Calculated properties

r2SCAN gives NbMo$_{2}$N$_{2}$ (#194) (spin polarisation off) a K$_{0}$ of 328 GPa.
r²SCAN+rVV10 predicts that Tl$_{2}$GeTe$_{5}$ (#127) has a K$_{0}$ of 26 GPa.
PBE gives MgTiN2 (R-3m) a K$_{0}$ of 201 GPa.
r²SCAN+rVV10 gives Cs$_{2}$Tl$_{4}$Se$_{3}$ (#2) a K$_{0}$ of 17 GPa.
r2SCAN predicts that TiGe$_{2}$O$_{6}$ (#136) has a K$_{0}$ of 245 GPa.
PBE gives V$_{5}$Si$_{3}$B (#193) a K$_{0}$ of 203 GPa.
r2SCAN predicts that Li$_{2}$PtO$_{2}$ (#71) has a K$_{0}$ of 103 GPa.
r2SCAN predicts that full-Heusler Ni$_{2}$ZrIn has a K$_{0}$ of 154 GPa.
r²SCAN+rVV10 predicts that Hg3Au2S4 (I222) has a K$_{0}$ of 38 GPa.
r²SCAN+rVV10 gives LiLa(CO$_{3}$)$_{2}$ (#15) a K$_{0}$ of 102 GPa.
r²SCAN+rVV10 predicts that Sn$_{2}$ClF$_{7}$ (#115) has a K$_{0}$ of 31 GPa.
r2SCAN predicts that ScPtIn (#189) has a K$_{0}$ of 120 GPa.
r2SCAN predicts that Th$_{2}$Sn (#140) has a K$_{0}$ of 78 GPa.
PBE gives Sm$_{2}$MgSi$_{2}$ (#127) a K$_{0}$ of 74 GPa.
r2SCAN predicts that Pd6Sn2Sb (P-62m) has a K$_{0}$ of 140 GPa.
r2SCAN gives GaAl3O6 (R3) a K$_{0}$ of 251 GPa.
r2SCAN predicts that RbTlCl$_{2}$ (#227) has a K$_{0}$ of 19 GPa.
PBE predicts that EuIr2BeSi (I4mm) has a K$_{0}$ of 98 GPa.
r2SCAN gives UReB$_{4}$ (#65) a K$_{0}$ of 254 GPa.
r²SCAN+rVV10 predicts that Rb3CuPb4 (Pmmn) has a K$_{0}$ of 16 GPa.
PBE gives Y$_{2}$AuIn (#123) a K$_{0}$ of 69 GPa.
r2SCAN gives Te$_{4}$O$_{11}$F$_{2}$ (#15) a K$_{0}$ of 59 GPa.
r2SCAN predicts that TiVBN (Cmcm) has a K$_{0}$ of 288 GPa.
r2SCAN predicts that alpha-P$_{3}$N$_{5}$ (#15) has a K$_{0}$ of 153 GPa. Measurements on P3N5 (Imm2) find a bulk modulus of 130.3 GPa (powder, high-pressure XRD).
r2SCAN predicts that Be$_{3}$B$_{2}$O$_{6}$ (#157) has a K$_{0}$ of 215 GPa.
r2SCAN gives ZnNi2F6 (P42/mnm) a K$_{0}$ of 124 GPa.
r²SCAN+rVV10 predicts that BiSb3Te6 (R3m) has a K$_{0}$ of 31 GPa. As measured, BiSb3Te6 (alloy, R-3m) has a bulk modulus of 39 GPa (ultrasonic pulse-echo).
r²SCAN+rVV10 gives Y$_{2}$Pd$_{3}$Te$_{3}$ (#9) a K$_{0}$ of 74 GPa.
r²SCAN+rVV10 gives WO$_{2}$Cl$_{2}$ (#42) (spin polarisation off) a K$_{0}$ of 33 GPa.
r2SCAN predicts that L12 TiCo3 (Pm-3m) (no spin) has a K$_{0}$ of 239 GPa.
r2SCAN predicts that Cs$_{2}$AgBiCl$_{6}$ double perovskite has a K$_{0}$ of 28 GPa.
r²SCAN+rVV10 gives Tl$_{4}$HgSeS$_{2}$ (#12) a K$_{0}$ of 20 GPa.